DFT results

FrAu3Se2 (P-3m1), S_Se defect, 1 in 12; PBEsol; substitution energy: -0.2 eV
MnAuAg (I4mm); r2SCAN; net magnetic moment μ: 1.4 μB/atom
Hf4NbMoC6 (Amm2); r2SCAN; density of states N(E) averaged over approximately E_F ± 0.4 eV: 0.411 states/eV per atom
hexagonal gallium(III) sulfide, Cu_Ga defect (site 1 of 2), 1 in 12; DD-RSH-CAM; calculated largest energy gap near the Fermi level: 2.972 eV; calculated ε(lowest unoccupied) − ε(highest occupied): 2.972 eV [measured: undoped Ga2S3 (monoclinic, Cc): band gap = 3.05 eV (single crystal, 300 K, thermoreflectance)]
PbZnSeTe (P3m1), 2D sheet, 2 layers; HSE06+D3; m_e*: 0.13 m_0
Ga4TeSeS2, V_Ga^0 defect (next to 1 Ga, 2 S and 1 Te) in a sheet, 32-atom cell; r2SCAN; WF: 5.7 eV
V3Mo2Ru (P4/mmm); optB88-vdW (remark: doubtful: it includes the strain energy of another functional's geometry); formation energy per atom: -0.2 eV/atom
AgSO4 (P-1), Cl substituting for S, 1 in 6; r²SCAN+rVV10 (remark: doubtful: it includes the strain energy of another functional's geometry); substitution energy: 6.2 eV
Mg7ZnO8 (P4/mmm), V_O^0 defect (site 3 of 4), 32-atom cell; HSE06; calculated largest energy gap near the Fermi level: 2.717 eV; calculated ε(lowest unoccupied) − ε(highest occupied): 2.717 eV
Pd4Au3Sn (100) (I4/mmm), 10.4 Å film; HSE12s; WF: 4.8 eV
PtNiCu2Al6 (010) (Cm), 8.3 Å film; r2SCAN; density of states N(E) averaged over approximately E_F ± 0.2 eV: 0.307 states/eV per atom
SbSe2, Si_Sb defect in a sheet, 1 in 12; TASK; WF: 5.3 eV
Zr2Pt9Sn (P4/mmm), Co_Pt defect (site 2 of 4), 1 in 18; PBEsol; substitution energy: 1.2 eV
LaNi2Si2 (P4/nmm); HSE06; density of states N(E) averaged over approximately E_F ± 0.4 eV: 0.462 states/eV per atom
Cu4GaGe (Imma); PBEsol; bulk modulus B_0: 136 GPa
Sn2GeSi (P21/m), (010) surface, 8.6 Å film, hydrogen-capped; HSE06; calculated energy band gap: 1.7 eV